Calculated properties

In the lab, Hg0.2Cd0.8Te (alloy, F-43m) shows a band gap of 1.05 eV (300 K, optical transmission).
Task: estimate the HSE result for ordered Hg0.2Cd0.8Te (R3m, no. 160).
Answer: calculated min. direct gap 1.03 eV and calculated band-gap energy (incl. SOC) 0.73 eV

Task: estimate the HSE result for ordered Mg0.2Hg0.8Te (I-4, no. 82) (temperature: 300).
Answer: lattice part of the thermal conductivity parallel to c at room temperature (Boltzmann transport theory, HSE06 hybrid DFT) 0.96 W/(m K)

Q: What does r²SCAN give for LaIr2Ge2 (P4/nmm, no. 129)?
A: The resistivity ρ at 300 K is 49.5 μΩ·cm.

Task: estimate the r²SCAN result for CuIn3P2S2 (P-4m2).
Answer: mean atomic volume 23.4 Å³ per atom

Task: estimate the r2SCANh result for BaZr2O5 (Pnma, no. 62).
Answer: mean atomic volume 15.5 Å³ per atom

Q: What does r2SCAN+rVV10, with independent particles give for Tl3Pb4Bi (Pmna, no. 53)?
A: The film extinction coefficient at 193 nm is 1.74, the thin-film refractive index (n) at λ = 193 nm is 0.40 and the absorber thickness for OD = 3 at λ = 193 nm is 69 nm.

Task: estimate the Meep, on r2SCAN+rVV10 with the gap of HSE06 result for MgB4 (Pnma, no. 62).
Answer: flat-lens zone efficiency η under 365 nm illumination 12.3 %

Q: What does AMSET (on HSE06's bands) give for Ba3Sr3Bi2N2 (P63/mmc)?
A: The μn (photodiode) is 34.2 cm²/(V s) and the hole drift mobility in the photodiode is 104.6 cm²/(V s).